monoclinic AlCl3 (C2/m); HSE06 hybrid DFT; average volume per atom 26.5 A^3/atom [experiment: volume = 22.09 Å³/atom (diffraction)]
D019 Al3Y (P6_3/mmc); PBE+D3; average volume per atom 18.9 A^3/atom
fluorite-type SrCl2 (Fm-3m); PBE+D3; average volume per atom 28.1 A^3/atom [experiment: volume = 28.30 Å³/atom (diffraction)]
tetragonal Pb2CsBr5 (I4/mcm); r2SCANh; average volume per atom 35.3 A^3/atom
alpha-Tl; LAK; average volume per atom 35.7 A^3/atom [experiment: volume = 28.57 Å³/atom (297 K, diffraction)]
chalcopyrite CdGeAs2 (I-42d); r2SCAN0; average volume per atom 24.8 A^3/atom
rock-salt LaS (Fm-3m); revPBE; average volume per atom 25.9 A^3/atom [experiment: volume = 25.08 Å³/atom (diffraction)]
cubic Ag3Ba4Ge20 (Pm-3n); optB86b-vdW; average volume per atom 23.9 A^3/atom [experiment: volume = 23.59 Å³/atom (diffraction)]
CuSiO3·H2O (R-3); vdW-DF3-opt2; average volume per atom 10.0 A^3/atom [experiment: volume = 9.34 Å³/atom (diffraction)]
HgSb4S8 (C2/c); RPBE (remark: it relaxed far from the starting structure); average volume per atom 41.1 A^3/atom [experiment: volume = 24.64 Å³/atom (diffraction)]
Mo5Ge3 (P63/mcm); DFT (PBEsol); average volume per atom 15.0 A^3/atom
orthorhombic BiCu3O8Se2Cl (Pmmn); revPBE+D3; average volume per atom 14.9 A^3/atom [experiment: volume = 14.73 Å³/atom (diffraction)]
chalcopyrite SnZnAs2; optB86b-vdW; average volume per atom 25.6 A^3/atom [experiment: volume = 25.04 Å³/atom (diffraction)]
defect chalcopyrite Ga2ZnS4; optB86b-vdW; average volume per atom 20.8 A^3/atom
AgCs2SbCl6 double perovskite (Fm-3m); DFT (PBE); average volume per atom 31.9 A^3/atom [experiment: volume = 30.32 Å³/atom (213 K, diffraction)]
orthorhombic FeSi2 (Cmce); vdW-DF3-opt2; average volume per atom 12.4 A^3/atom [experiment: volume = 12.54 Å³/atom (diffraction)]
monoclinic GeP (C2/m); vdW-DF3-opt2; average volume per atom 20.7 A^3/atom [experiment: volume = 20.75 Å³/atom (90 K, diffraction)]
alpha-Cd3As2 (I4_1/acd); PBE+D3; average volume per atom 25.6 A^3/atom [experiment: volume = 25.36 Å³/atom (100 K, diffraction)]
olivine MgLiPO4; B3LYP; average volume per atom 10.2 A^3/atom [experiment: volume = 10.05 Å³/atom (diffraction)]
delta-TaN (Fm-3m); r2SCANh; average volume per atom 10.6 A^3/atom [experiment: TaN (P6/mmm): volume = 11.28 Å³/atom (diffraction)]
stephanite (Ag5SbS4); HSE06 hybrid DFT; average volume per atom 21.9 A^3/atom [experiment: volume = 21.06 Å³/atom (diffraction)]
1T-HfTe2 (P-3m1); DFT (PBE); average volume per atom 33.0 A^3/atom
1T-VSe2; r2SCAN0; average volume per atom 22.4 A^3/atom
YFe3 (R-3m); B3LYP; average volume per atom 16.6 A^3/atom